Calculated properties

DFT (LDA) run on InSnBi (#216) finished: volume per atom = 30 Å^3/atom
DFT (r2SCAN) run on LaScAsTe (#160) finished: volume per atom = 27 Å^3/atom
PET-MAD-S 1.6+D3(BJ) (machine-learned potential) run on O3-LCO, +2.4% axial strain in the [1-100] direction finished: volume per atom = 8 Å^3/atom [measured: unstrained LiCoO2 (R-3m): volume 8.06 Å³/atom (diffraction)]
hybrid DFT (HSE06) run on TiRu2RhAl2 (#65), +2.4% axial strain in the [010] direction finished: volume per atom = 14 Å^3/atom
DFT (r2SCAN) run on In4NP2As (R3m), at 6 GPa finished: volume per atom = 22 Å^3/atom
DFT (PBEsol) run on Ta3Tl (#123), 3 GPa finished: volume per atom = 18 Å^3/atom
rev-vdW-DF2 run on SrCuTeF (#129), -2.4% axial strain in the [100] direction finished: volume per atom = 21 Å^3/atom
MACE-MPA-0 (machine-learned potential) run on LaYNi8Ge2 (#71) finished: volume per atom = 14 Å^3/atom